When Ba3In2Bi4 in C2/m is calculated with DFT-PBEsol, the volume per atom is 37.2 Å^3/atom. We ran DFT-r2SCAN on ZrPd$_8$ in Immm and found that its volume per atom is 15.4 Å^3/atom. When La4PtAu2Pb in Cm is calculated with DFT-PBEsol, the volume per atom is 27.5 Å^3/atom. When TiPd$_3$ in I4/mmm is calculated with MACE-MPA-0 (machine-learned potential), the volume per atom is 15.2 Å^3/atom. In experiments on TiPd3 (Pm-3m), the volume is 13.94 Å³/atom (diffraction). When Fr$_3$Bi in I4/mmm is calculated with DFT-PBEsol, the volume per atom is 51.6 Å^3/atom. When Cs$_2$RbAg$_3$As$_2$ in R$\bar{3}$m is calculated with PET-MAD-S 1.6+D3(BJ) (machine-learned potential), the volume per atom is 31.6 Å^3/atom. When ordered Hf$_{0.75}$Ti$_{0.25}$S in Fmm2 is calculated with PET-OMAD-S (machine-learned potential), the volume per atom is 16.1 Å^3/atom. When LuScH2O2Se2 in Pm is calculated with DFT-r2SCAN, the volume per atom is 15.2 Å^3/atom. When ordered Zn$_{0.375}$Cd$_{0.625}$Te in P1 is calculated with bond-order (force field) (remark: doubtful: it relaxed to a cell whose proportions differ from the given one's by over 8%), the volume per atom is 39.0 Å^3/atom. We ran DFT-r2SCAN on BaMg$_5$Pt$_2$ in Immm and found that its volume per atom is 23.6 Å^3/atom. We ran DFT-PBEsol on SrAgBiSe$_3$ in P2$_1$/m and found that its volume per atom is 26.5 Å^3/atom. We ran DFT-PBEsol on InPd$_4$Sb$_3$ in Imm2 and found that its volume per atom is 19.9 Å^3/atom. When Mg5Sc4 in I4/mmm is calculated with DFT-r2SCAN, the volume per atom is 23.5 Å^3/atom. We ran DFT-PBEsol on Pd$_7$In in I4/mmm and found that its volume per atom is 15.1 Å^3/atom. We ran SOGGA on PtPd$_2$Tl in P4/mmm and found that its volume per atom is 16.0 Å^3/atom. We ran DFT-r2SCAN on Pt$_4$In in Imma and found that its volume per atom is 16.3 Å^3/atom. When RhSn$_4$ in I4$_1$/acd is calculated with DFT-PBEsol, the volume per atom is 22.8 Å^3/atom. When Y$_2$STe$_2$ in R3m is calculated with MACE-MPA-0+D3(BJ) (machine-learned potential), the volume per atom is 30.1 Å^3/atom. We ran MACE-MPA-0 (machine-learned potential) on TeSO$_4$ in Ima2 and found that its volume per atom is 16.0 Å^3/atom. We ran DFT-r2SCAN on Pd$_2$PtB$_2$ in C2 and found that its volume per atom is 12.2 Å^3/atom. We ran MACE-MPA-0 (machine-learned potential) on Mo$_2$Co$_5$Rh in Amm2 and found that its volume per atom is 12.1 Å^3/atom. When VMo$_2$ in Cmcm is calculated with PET-OMAD-S (machine-learned potential), the volume per atom is 14.5 Å^3/atom. When V$_3$C$_2$ in Cmcm is calculated with DFT-r2SCAN, the volume per atom is 9.7 Å^3/atom. When YSc$_2$Pd$_4$Zn in R$\bar{3}$m is calculated with PET-OMAD-S (machine-learned potential), the volume per atom is 17.5 Å^3/atom. When YRhZnCd$_3$ in R3m is calculated with PET-OMat-S (machine-learned potential), the volume per atom is 19.7 Å^3/atom. We ran AM05 on PbBi$_2$O$_6$ in P$\bar{3}$1m and found that its volume per atom is 16.1 Å^3/atom. We ran DFT-r2SCAN on Sc$_2$ZrNiCu$_2$Al$_2$Ga in Amm2 and found that its volume per atom is 16.1 Å^3/atom. When Rb2Tl3AgO2S in Pmm2 is calculated with MACE-MPA-0 (machine-learned potential), the volume per atom is 30.6 Å^3/atom. When orthorhombic Sb$_2$Se$_3$ is calculated with PET-MAD-S 1.6+D3(BJ) (machine-learned potential), the volume per atom is 27.9 Å^3/atom. As measured, it has a volume of 27.09 Å³/atom (diffraction). We ran PET-OMat-S (machine-learned potential) on PuRu2Si2 in I4/mmm and found that its volume per atom is 16.9 Å^3/atom. We ran Stillinger-Weber (force field) on Zn$_2$Cd$_2$SSe$_2$Te in Amm2 and found that its volume per atom is 25.8 Å^3/atom. When ordered Ba$_{0.5}$Sr$_{0.5}$Ge in Pmc2$_1$ is calculated with DFT-PBEsol, the volume per atom is 29.6 Å^3/atom.